{"formula": "orthorhombic Ta2O5", "sg": "Cmmm", "case": "-1.5% biaxial strain in the (010) plane", "xc": "LDA", "hole mass (harmonic mean over directions) [m_e]": 1.984, "energy relative to the unstrained cell [meV/atom]": 11.13, "mean in-plane stress, positive in tension [GPa]": -8.520}
{"formula": "CaAl2HfO6", "sg": "P4/mmm", "xc": "LDA", "hole mass (harmonic mean over directions) [m_e]": 0.766}
{"formula": "monoclinic ordered GeZr0.5Ti0.5O4", "sg": "P2", "xc": "r2SCAN", "remark": "doubtful", "hole mass (harmonic mean over directions) [m_e]": 3.039}
{"formula": "tetragonal Ti2BiNaO6", "sg": "P4mm", "case": "+1% biaxial strain in the (001) plane", "xc": "r2SCAN", "hole mass (harmonic mean over directions) [m_e]": 1.558}
{"formula": "monoclinic ordered Sb2S1.5Se1.5", "sg": "Pm", "case": "+2.4% biaxial strain in the (001) plane, other dimensions held", "xc": "PBE+D3(BJ)", "hole mass (harmonic mean over directions) [m_e]": 0.632, "energy relative to the unstrained cell [meV/atom]": 8.453, "mean in-plane stress, positive in tension [GPa]": 2.155}
{"formula": "GeSe", "case": "two-dimensional crystal, +3% biaxial strain in its plane", "xc": "r2SCAN+rVV10", "hole mass (harmonic mean over directions) [m_e]": 0.308}
{"formula": "monoclinic Ti3SiO8", "sg": "C2/m", "case": "+1.6% biaxial strain in the (001) plane", "xc": "PBE", "hole mass (harmonic mean over directions) [m_e]": 2.205, "energy relative to the unstrained cell [meV/atom]": 5.398, "mean in-plane stress, positive in tension [GPa]": 5.643}
{"formula": "trigonal SnHfSSe3", "sg": "P3m1", "xc": "PBE+D3(BJ)", "remark": "doubtful: the gap is so narrow that the bands may be inverted", "hole mass (harmonic mean over directions) [m_e]": 0.270}
{"formula": "hexagonal HfSiC2", "sg": "P63mc", "xc": "GLLB-SC", "remark": "doubtful", "hole mass (harmonic mean over directions) [m_e]": 1.679}
{"formula": "ScGaN2", "sg": "P-4m2", "case": "+3% uniaxial strain along [100]", "xc": "GLLB-SC", "hole mass (harmonic mean over directions) [m_e]": 1.373}
{"formula": "orthorhombic H2HgGeO4", "sg": "Pmc21", "case": "on the lattice of H2HgSiO4", "xc": "r2SCAN", "remark": "doubtful: a control may not isolate what it is meant to, or may not be quite as described", "hole mass (harmonic mean over directions) [m_e]": 1.743}
{"formula": "Rb4GeS4", "sg": "P-43m", "case": "-1.5% biaxial strain in the (001) plane", "xc": "PBEsol", "remark": "doubtful", "hole mass (harmonic mean over directions) [m_e]": 5.251}
{"formula": "AlB2PAs2", "sg": "P3m1", "xc": "PBEsol", "hole mass (harmonic mean over directions) [m_e]": 0.309}
{"formula": "monoclinic ordered SnS1.25Se0.75", "sg": "Cm", "case": "-1.5% biaxial strain in the (100) plane", "xc": "PBEsol", "remark": "doubtful: the gap is so narrow that the bands may be inverted", "hole mass (harmonic mean over directions) [m_e]": 0.462}
{"formula": "BaCaHf2O6", "sg": "Pm", "case": "+0.75% uniaxial strain along [010]", "xc": "PBEsol", "remark": "doubtful", "hole mass (harmonic mean over directions) [m_e]": 1.710}
{"formula": "triclinic W2CuLi2O8", "sg": "P-1", "case": "-3% uniaxial strain along [100]", "lab value": "W2CuLi2O8 (P-1): ordered moment = 0.65 μB (for Cu, at 1.5 K, by neutron diffraction, on a polycrystal)", "xc": "PBE", "hole mass (harmonic mean over directions) [m_e]": 1.363, "largest spin moment on one atom [μB]": 0.604, "energy relative to the unstrained cell [meV/atom]": 4.178, "uniaxial stress, positive in tension [GPa]": -3.600}
{"formula": "trigonal PtCs2C2", "sg": "P-3m1", "case": "+1.5% uniaxial strain along [0001]", "xc": "PBE", "remark": "doubtful", "hole mass (harmonic mean over directions) [m_e]": 0.450}
{"formula": "orthorhombic Ge2N2O", "sg": "Cmc21", "case": "-1.5% uniaxial strain along [001], other dimensions held", "xc": "vdW-DF-C09", "hole mass (harmonic mean over directions) [m_e]": 1.642, "energy relative to the unstrained cell [meV/atom]": 2.026, "uniaxial stress, positive in tension [GPa]": -3.242}
{"formula": "chalcopyrite ZnGeP2", "sg": "I-42d", "case": "-1% biaxial strain in the (001) plane", "lab value": "unstrained ZnGeP2 (I-42d): hole mass = 0.5 m_e (260 to 430 K, transport)", "xc": "r2SCAN", "hole mass (harmonic mean over directions) [m_e]": 0.215, "energy relative to the unstrained cell [meV/atom]": 2.022, "mean in-plane stress, positive in tension [GPa]": -1.531}
{"formula": "cubic RbPbBr3", "sg": "Pm-3m", "case": "on the lattice of CsPbBr3", "xc": "BLYP", "hole mass (harmonic mean over directions) [m_e]": 0.172}
{"formula": "rhombohedral Pb3AsPO8", "sg": "R3m", "case": "at 2 GPa", "xc": "vdW-DF-C09", "remark": "doubtful", "hole mass (harmonic mean over directions) [m_e]": 1.605}
{"formula": "stolzite (WPbO4)", "case": "at 6 GPa", "xc": "r2SCAN", "hole mass (harmonic mean over directions) [m_e]": 1.279}
{"formula": "tetragonal HgCu2I4", "case": "+2.4% uniaxial strain along [110], other dimensions held", "xc": "LDA", "remark": "doubtful: the gap is so narrow that the bands may be inverted", "hole mass (harmonic mean over directions) [m_e]": 0.334}
{"formula": "BiNbC2", "sg": "R3m", "xc": "PBE+D3(BJ)", "hole mass (harmonic mean over directions) [m_e]": 0.590}
{"formula": "β-NaFeO2-type ZnGeN2", "case": "+1.5% biaxial strain in the (001) plane", "xc": "PBEsol", "hole mass (harmonic mean over directions) [m_e]": 0.416, "energy relative to the unstrained cell [meV/atom]": 5.674, "mean in-plane stress, positive in tension [GPa]": 5.645}
{"formula": "HgAl2Te4", "sg": "I-4", "xc": "LDA", "hole mass (harmonic mean over directions) [m_e]": 0.230}
{"formula": "monoclinic Al2Ga3InP6", "sg": "Pm", "case": "+1.5% uniaxial strain along [010], other dimensions held", "xc": "PBE", "remark": "doubtful", "hole mass (harmonic mean over directions) [m_e]": 0.246}
{"formula": "Ga4TeSe2S", "sg": "P3m1", "case": "-1% uniaxial strain along [11-20]", "xc": "PBE+D3(BJ)", "remark": "doubtful: the gap is so narrow that the bands may be inverted", "hole mass (harmonic mean over directions) [m_e]": 0.252}
{"formula": "KLaHf2O6", "sg": "Amm2", "xc": "WC", "remark": "doubtful", "hole mass (harmonic mean over directions) [m_e]": 1.380}
{"formula": "trigonal TiSiC2", "sg": "P3m1", "xc": "rSCAN", "hole mass (harmonic mean over directions) [m_e]": 1.737}
{"formula": "orthorhombic Al3PAs2", "sg": "Imm2", "xc": "revPBE", "hole mass (harmonic mean over directions) [m_e]": 0.285}
{"formula": "rhombohedral ordered Cd0.5Zn0.5GeO3", "sg": "R3", "xc": "PBEsol", "remark": "doubtful", "hole mass (harmonic mean over directions) [m_e]": 2.493}